First-principles data

crystal & symmetry & case & measured & functional & remark & result \\
\hline
CaF₂ & No. 225 & - & band gap 12.6 eV & DFT-PBE & - & calculated largest energy gap near the Fermi level 7.476 eV; calculated energy gap between occupied and unoccupied states 7.476 eV \\
ordered Mg₀.₅Cd₀.₂₅Zn₀.₂₅O & No. 156 & neutral Va_O center (next to 3 Cd and 1 Mg), 32-atom host supercell & - & HSE06@PBE & - & calculated largest energy gap near the Fermi level 2.162 eV; calculated energy gap between occupied and unoccupied states 2.162 eV \\
ordered ScGa₀.₅Al₀.₅O₃ & No. 8 & neutral Va_O center (next to 2 Al and 1 Sc), 30-atom host supercell & - & r2SCAN+D3(BJ)-ATM & - & calculated largest energy gap near the Fermi level 2.072 eV; calculated energy gap between occupied and unoccupied states 1.516 eV \\
ordered Sn₀.₅Si₀.₅O₂ & No. 65 & Ag_Si center, site fraction 1/4 & - & DFT-PBEsol & - & calculated largest energy gap near the Fermi level 0.812 eV; calculated energy gap between occupied and unoccupied states 0.000 eV \\
Al₄PN₃ & No. 215 & neutral P_Al center, 32-atom host supercell & - & DFT-PBEsol & - & calculated largest energy gap near the Fermi level 0.722 eV; calculated energy gap between occupied and unoccupied states 0.722 eV \\
Si₂GeN₄ & No. 11 & neutral Va_N center (site 2 of 4), 28-atom host supercell & - & DFT (LDA) & - & calculated largest energy gap near the Fermi level 1.216 eV; calculated energy gap between occupied and unoccupied states 0.000 eV \\
RbNaHI & No. 99 & Te_I center, 25% Te doping & - & DFT (r2SCAN) & - & calculated largest energy gap near the Fermi level 3.380 eV; calculated energy gap between occupied and unoccupied states 0.000 eV \\
ordered W₀.₂₅Mo₀.₇₅S₁.₅Se₀.₅ & No. 25 & neutral Va_S center (next to 1 Mo and 2 W), 24-atom host supercell & - & PBE+D3(BJ) & - & calculated largest energy gap near the Fermi level 0.269 eV; calculated energy gap between occupied and unoccupied states 0.269 eV \\
cuprite Cu₂O & - & - & band gap 2.17 eV (300 K, direct) & RPBE & - & calculated largest energy gap near the Fermi level 0.451 eV; calculated energy gap between occupied and unoccupied states 0.451 eV \\
MgCdSSe & R3m & As substituting for S, 1 in 7 & - & HSE06@PBE & - & calculated largest energy gap near the Fermi level 1.194 eV; calculated energy gap between occupied and unoccupied states 0.808 eV; total spin moment per cell 1 Bohr magnetons; largest atomic spin magnetic moment 0.229 Bohr magnetons \\
Ba₂CaWO₆ & No. 87 & - & band gap 3.6 eV (powder, diffuse reflectance) & HSE06@PBE & - & calculated largest energy gap near the Fermi level 4.765 eV; calculated energy gap between occupied and unoccupied states 4.765 eV \\
Li2HfWO6 & R3 & - & - & DFT-PBE & - & calculated largest energy gap near the Fermi level 3.119 eV; calculated energy gap between occupied and unoccupied states 3.119 eV \\
WSSe & - & neutral S-on-W antisite in a sheet, 36-atom cell & - & DFT-PBEsol & doubtful & calculated largest energy gap near the Fermi level 0.433 eV \\
MnNiTi₂O₆ & No. 146 & neutral Va_Mn center, 40-atom host supercell & - & r2SCAN+rVV10 & - & calculated largest energy gap near the Fermi level 0.638 eV; calculated energy gap between occupied and unoccupied states 0.100 eV \\
Mg₂TiSiO₆ & No. 146 & Nb_Ti center, site fraction 1/4 & - & DFT-PBEsol & - & calculated largest energy gap near the Fermi level 3.443 eV; calculated energy gap between occupied and unoccupied states 0.024 eV \\
MgInAlO₄ & No. 160 & Hg_Al center, site fraction 1/4 & - & HSE03 & - & calculated largest energy gap near the Fermi level 1.486 eV; calculated energy gap between occupied and unoccupied states 0.627 eV; largest atomic spin magnetic moment 0.241 Bohr magnetons \\